First-principles data

| formula | space group | measured | theory | calculated VBM–CBM gap [eV] |
|---|---|---|---|---|
| chalcopyrite AgAlS2 | I-42d | band gap 3.19 eV (single crystal, 300 K, thermoreflectance) | HSEsol | 3.1 |
| TlNaS2 | Pna21, no. 33 | - | HSE06 | 2.1 |
| MgV2H6 | I4/mmm | - | HSE06 | 0.0 |
| Cd5Na3K2O5F5 | P4mm, no. 99 | - | HSE06 | 1.4 |
| Pb2F7 | I4/m, no. 87 | - | r2SCAN+rVV10 | 2.9 |
| MoTlF8 | I-4m2, no. 119 | - | r2SCAN+U | 1.2 |
| Cu3PS4 | P-43m | - | r2SCANh | 0.7 |
| AlLi5S4 | P21/m, no. 11 | - | r2SCANh | 4.8 |